First-principles data

| crystal | space group | case | functional | remark | result | lab value |
|---|---|---|---|---|---|---|
| Ta6Co8Be15 | Fm-3m | - | DFT-r2SCAN | - | energy of formation -0.29 eV/atom | - |
| ThMo₆Se₃S₅ | R3 | neutral vacancy on the Se sublattice (VSe), Se-rich growth conditions | r2SCAN+rVV10 | - | defect formation energy 3.68 eV | - |
| Ta₁₀Ni₂Rh₃ intermetallic | Pnnm | (001) face, NSP calculation | DFT-r2SCAN | - | work function 4.02 eV | - |
| Ti13Se10S16 | P-3m1 | - | r2SCAN+rVV10 | - | volume 20.2 Å³/atom | - |
| gallium thorium oxide (Ga₂Th₂O₇) | Fd3̄m | - | DFT-r2SCAN | - | volume 12.7 Å³/atom | - |
| RbNa₂ intermetallic | P6/mmm | - | DFT-r2SCAN | - | energy of formation 0.05 eV/atom | - |
| NdYB2N4 | R32 | - | DFT-r2SCAN | - | volume 11.7 Å³/atom | - |
| calcium manganese nitride (Ca₃MnN₃) | Cmcm | - | DFT-r2SCAN | - | net moment 0.00 μB/atom | - |
| Ta₄GeC₃ | R3̄m | - | DFT-r2SCAN | - | volume 12.8 Å³/atom | - |
| Ba₂₃AgW₇TcO₄₈ | R3 | - | r2SCANh | - | volume 16.4 Å³/atom | - |
| potassium scandium zirconium sulfide (KSc₃Zr₂S₆) | R3̄m | - | r2SCAN, with faces that a learned potential relaxed and DFT didn't | - | formation energy of a 5 nm particle, from slabs that a learned potential relaxed and DFT didn't -1.754 eV per atom | - |
| Hg3Te2S | P-4m2 | - | r2SCAN+rVV10 | - | volume 31.4 Å³/atom | - |
| Zn26PdO27 | I4/mmm | - | r2SCANh | - | net moment 0.00 μB/atom | - |
| titanium mercury carbide (Ti₄Hg₄C₃) | P3̄m1 | - | DFT-r2SCAN | - | volume 15.1 Å³/atom | - |
| Ni(BF₄)F | Pnma | - | r2SCAN+U+rVV10 | - | energy of formation -2.70 eV/atom | - |
| tungsten silicide (W₂Si) | P4₂/mnm | (100) face | DFT-r2SCAN | - | surface energy 2.28 J/m2 | - |
| NaRhS2 | P-3m1 | - | DFT-r2SCAN | - | net moment 0.00 μB/atom | - |
| cesium scandium zirconium nitride (CsScZr₃N₅) | R3m | (0001) face | r2SCAN+rVV10 | - | surface energy 0.27 J/m2 | - |
| Si₃N₄ | P2/m | - | DFT-r2SCAN | - | energy of formation -1.23 eV/atom | Si3N4 (P63): formation enthalpy = -828 kJ/mol (powder, 298.15 K, fluorine combustion calorimetry) |
| lanthanum tin oxide (La₃SnO) | Pm3̄m | - | r2SCAN+rVV10 | - | volume 25.5 Å³/atom | - |
| manganese iron nitride (MnFe₃N₄) | P4̄m2 | dilute solid solution of copper | DFT-r2SCAN | - | heat of solution of Cu 1.52 eV; heat of solution of Cu at saturation 1.52 eV; change of volume by one atom of Cu -2.6 Å³; excess of the heat at saturation over that from the element 0.00 eV | - |
| Sr3TeS2 | P-3m1 | - | r2SCAN+rVV10 | - | shear modulus 31 GPa; Young's modulus 76 GPa | - |
| KTi₃Si₃As₃ | Fmmm | - | DFT-r2SCAN | - | net moment 0.00 μB/atom | - |
| thulium bismuth oxide (Tm₃Bi₁₃O₂₄) | P1 | (100) face | DFT-r2SCAN | perhaps lowered by a distortion | surface energy 0.53 J/m2 | - |